DFT results

| Formula | Space group | Case | Method | Result | expt. |
|---|---|---|---|---|---|
| In2Ga2SeTe3 | Fmm2, No. 42 | - | r2SCAN | heat of formation -0.3 eV/atom | - |
| In2Ga2P3As | R3m, No. 160 | under uniaxial strain of +1% in the [0001] direction | HSE06 | calculated minimum vertical band gap 0.953 eV | - |
| wurtzite ZnS | - | - | GW (G0W0@PBE) | calculated minimum vertical band gap 3.163 eV | band gap 3.91 eV (2H, 2 K, gap at Gamma) |
| GeI2 | - | sheet | MS2 | hole eff. mass (directional harmonic avg.) 0.817 m_0 | - |
| YCoGa5 | P4/mmm | +4.5% biaxial strain in the (001) plane, other dimensions held | PBE | calculated E_gap 0.0 eV | unstrained YCoGa5 (P4/mmm): band gap 0 eV (a metal, no gap) |
| Mg2LaNbO6 | C2/m, No. 12 | - | SCAN | calculated E_gap 3.4 eV | - |
| Co5Ge2Si3 | C2/m | - | PBEsol | average volume per atom 11 A^3/atom | - |
| AgCuCl2 | R-3m, No. 166 | - | PBEsol | average volume per atom 18 A^3/atom | - |
| HgCd2SSe2 | Imm2, No. 44 | - | PBE | heat of formation -0.5 eV/atom | - |
| Ti2VMoS8 | P3m1, No. 156 | - | PBE+D3(BJ) | density ρ 3.930 g/cm^3; nearest-neighbor distance averaged over all atoms 2.398 Å; length of lattice vector a 3.222 Å; lattice parameter c 23.45 Å; ⟨d⟩ from the V site to its 6 NNs 2.368 Å | - |
| GdNi5 | P6/mmm, No. 191 | under uniaxial strain of +1.5% in the [11-20] direction | PBEsol | avg. transverse strain εT -0.441 % | - |
| PdCrO2 | C2/m | -3% uniaxial strain along [010] | HSE03 | calculated E_gap 0.0 eV | unstrained PdCrO2 (R-3m): band gap 0 eV (a metal, no gap) |